formula, symmetry, case, theory, remark, result, measured
monoclinic LaAlSe₂, Pm, -, HSE, -, computed VBM–CBM gap 0.63 eV, -
orthorhombic Ti₃C, Cmcm, -, HSE, -, enthalpy of formation -0.42 eV per atom, -
tetragonal ZnFeSb, P4/nmm, -, r2SCAN+rVV10, "doubtful: a missing or small moment may come from starting with too little spin, or none", DOS near E_F (about ±0.2 eV) 0.606 states/eV per atom, -
cubic lithium hexafluorophosphate (LiPF₆), Fm-3m, -, HSE, -, enthalpy of formation -2.89 eV per atom, LiPF6 (R-3): formation enthalpy = -2296 kJ/mol (298.15 K)
TaNb2Au6Ga3, Cmmm, -, TM, -, computed VBM–CBM gap 0.00 eV, -
tetragonal cadmium cyanamide (CdCN₂), I-42d, constrained to the ZnCN₂ lattice, GGA-PBEsol, -, nearest-neighbor distance averaged over all atoms 1.442 Å; mean distance d_avg of the 4 nearest atoms from the Cd site 2.152 Å, -
monoclinic La₄Se₃SAt₄, Cm, -, SCAN+rVV10, -, atomic volume 38.1 Å^3/atom, -
cubic Ba₂TiMnO₆, Fm-3m, -, PBEsol+U, not the ground state, largest single-site spin moment (m_max) 3.028 μB, -
wurtzite zinc(II) oxide, -, "+1% [1-100] uniaxial strain, lateral dimensions fixed", optB88-vdW, -, computed VBM–CBM gap 0.93 eV, unstrained ZnO (P63mc): band gap = 3.2 eV (bulk)
tetragonal Cu₂GaAlSe₄, I-4, -, GGA-PBEsol, -, lowest q = 0 optical phonon frequency ν_opt (minus sign if imaginary) 62.42 cm^-1, -
monoclinic ZnSiPSb, Cc, "(001) biaxial strain, ε = +1.5%", GGA-PBEsol, doubtful, total (electronic + ionic) dielectric constant 16.0, -
cubic TiMnCoSn, F-43m, -, r2SCAN+rVV10, -, atomic volume 13.5 Å^3/atom, -